Simulation summary

Q: What does optB88-vdW give for a neutral vacancy on the Ba sublattice in BaSnZnSb$_2$ [Cc, no. 9] (30-atom cell, from the pure elements) (remark: doubtful: it includes the strain energy of another functional's geometry)?
A: The defect formation energy is 3.03 eV.

Q: What does HSE06 give for the (100) surface of Co4PtNi8 [C2/m] (7.8 Å film)?
A: The computed band gap is 0.00 eV.

Task: estimate the vdW-DF-cx result for the (010) BaZnGa surface [Pnma, no. 62] (9.7 Å film) (remark: doubtful: it includes the strain energy of another functional's geometry).
Answer: surface energy 0.97 J/m2

Task: estimate the r2SCAN+rVV10 result for Ni$_2$Ge$_3$O$_8$ [C2/m, no. 12] (remark: doubtful: it includes the strain energy of another functional's geometry).
Answer: energy of formation -1.62 eV/atom

Task: estimate the r²SCAN result for Sr$_2$O$_5$I [C2, no. 5].
Answer: lattice constant a 10.81 Å, lattice constant b 4.818 Å, lattice constant c 6.756 Å, density 4.321 g/cm³, mean distance to the nearest neighbour 2.039 Å and β of the conventional cell 123.4 °

Task: estimate the r²SCAN result for ScNiAl$_4$ [P2$_1$/m, no. 11].
Answer: volume 16.0 Å³/atom

Q: What does r2SCAN-L give for TaVMo$_6$ [P4/mmm, no. 123]?
A: The density of states within about 0.4 eV of the Fermi level is 0.536 states/eV per atom.

Q: What does r2SCAN+rVV10 give for the (100) GeSi$_2$ surface [P2$_1$/m, no. 11] (11.0 Å film, hydrogen-capped)?
A: The ionization energy is 5.01 eV.

Q: What does PBEsol give for the (11-20) surface of CsInBiH [P3m1] (9.5 Å film)?
A: The surface energy is 0.35 J/m2.

Q: What does r²SCAN give for a slab model of the (010) surface of Mg$_3$Ga$_2$Al (about 7 Å thick ({001} on the underlying tetragonal axes))?
A: The work function is 3.53 eV.

Task: estimate the HSE06 result for Ru$_4$NiSi$_5$ [C2/m, no. 12].
Answer: density of states within about 0.2 eV of the Fermi level 0.366 states/eV per atom

Task: estimate the vdW-DF result for LuScV$_3$O$_8$ [Cm, no. 8].
Answer: density of states within about 0.4 eV of the Fermi level 0.477 states/eV per atom, spin polarisation near the Fermi level 95.48 % and largest spin moment on one atom 1.619 μB

Experiment gives undoped Si3N4 (c (cubic), Fd-3m) a band gap of 4.8 eV.
Task: estimate the HSE06 result for Rh on the Si site in β-Si$_3$N$_4$ (1 in 18).
Answer: computed widest gap near the Fermi level 1.883 eV, computed gap between filled and empty levels 1.712 eV, net spin moment of the cell 1 μB and largest spin moment on one atom 0.447 μB

Q: What does r²SCAN give for Ti on the Sc site (site 3 of 3) in ScInN$_2$ [P1, no. 1] (1 in 6)?
A: The lattice constant a is 3.544 Å, the lattice constant b is 5.515 Å, the lattice constant c is 9.343 Å, the mean distance from the doped site to its 4 nearest neighbours is 1.954 Å and the change in volume per atom is -0.477 %.

Task: estimate the LDA result for Ta on the Ti site in TiPdGe [P31m, no. 157] (1 in 9).
Answer: density of states within about 0.4 eV of the Fermi level 0.631 states/eV per atom

When In2S3 (beta, tetragonal, I41/amd) is measured, the band gap is 2.0 eV (single crystal, optical absorption).
Q: What does TASK give for In2S3 [P-1]?
A: The computed widest gap near the Fermi level is 2.472 eV and the computed gap between filled and empty levels is 2.472 eV.

Q: What does PBEsol give for Zn on the Pt site in Cu3Au-type Pt$_3$Sn (1 in 24)?
A: The density of states within about 0.4 eV of the Fermi level is 0.324 states/eV per atom.

Task: estimate the HISS result for the (100) MgSnO$_2$ surface [Ama2, no. 40] (14.5 Å film) (remark: doubtful: it includes the strain energy of another functional's geometry).
Answer: surface energy 0.67 J/m2

Task: estimate the MACE-MPA-0 (machine-learned potential) result for ScNbFeSiGe [Cm, no. 8].
Answer: bulk modulus 139 GPa

Q: What does r²SCAN give for the (100) Hg$_2$Zn$_3$S$_4$Se surface [I$\bar{4}$m2, no. 119] (5.9 Å film)?
A: The electron affinity is 4.16 eV.

Task: estimate the r²SCAN result for In$_2$Al$_3$N$_5$ [C2, no. 5].
Answer: lattice constant a 10.21 Å, lattice constant b 4.627 Å and lattice constant c 7.241 Å

Task: estimate the r²SCAN result for the (100) In$_3$Ga$_2$AsSb$_4$ surface [Imm2, no. 44] (4.4 Å film).
Answer: electron affinity 3.93 eV

Q: What does rVV10 give for neutral interstitial H in rhombohedral BN (64-atom cell)?
A: The net spin moment of the cell is 0.997 μB and the largest spin moment on one atom is 0.047 μB.

Q: What does r2SCAN+rVV10+SOC give for neutral interstitial H in La$_6$As$_2$P$_3$Se [P$\bar{1}$, no. 2] (36-atom cell)?
A: The density of states within about 0.4 eV of the Fermi level is 0.182 states/eV per atom.

Task: estimate the PBEsol result for the (11$\bar{2}$0) lithium niobate-type MgTiO$_3$ surface (5.1 Å film).
Answer: ionization energy 6.72 eV

Task: estimate the PBEsol+DMFT result for InFe$_3$Ir$_4$O$_{14}$ [R$\bar{3}$m, no. 166] (remark: not the ground state).
Answer: largest lasting moment of a d shell in the paramagnet 4.749 μB and largest instantaneous moment of a d shell 4.777 μB

Task: estimate the HSE06 result for B on the N site (site 5 of 5) in Hf$_6$Zr$_2$CN$_7$ [Pmmm, no. 47] (1 in 14).
Answer: density of states within about 0.4 eV of the Fermi level 0.207 states/eV per atom

Q: What does MACE-MPA-0+D3(BJ) (machine-learned potential) give for Hg$_2$Zn$_5$Te$_7$ [Cm, no. 8]?
A: The bulk modulus is 49 GPa.

Task: estimate the PBEsol result for the (110) HfZrAg$_2$ surface [P4mm, no. 99] (12.1 Å film).
Answer: density of states within about 0.2 eV of the Fermi level 0.690 states/eV per atom

Task: estimate the BEEF-vdW result for Lu$_4$PdPt$_3$Si$_4$ [C2, no. 5] (remark: doubtful: it includes the strain energy of another functional's geometry).
Answer: energy of mixing from LuPtSi and LuPdSi in the I41md structure -0.211 meV/atom

Q: What does PBEsol give for C on the O site in ZrSiO$_4$ [I4$_1$/amd, no. 141] (1 in 24)?
A: The computed gap between filled and empty levels is 0.954 eV.

Task: estimate the rMS-RPBEl result for the (100) K$_2$MgGeS$_4$ surface [C2, no. 5] (3.5 Å film).
Answer: computed smallest direct gap 2.744 eV